DFT (r2SCAN) predicts that MoP (molybdenum phosphide) (No. 187) (at 4 GPa) has an intrinsic resistivity at 300 K of 10.5 uOhm cm.

DFT (PBEsol) gives hexagonal ZnS (at 10 GPa) an average electron effective mass of 0.19 m_e. In the lab, ZnS (P63mc) at ambient pressure shows an electron mass of 0.28 m_e (experimental value quoted from Madelung's 1992 compilation).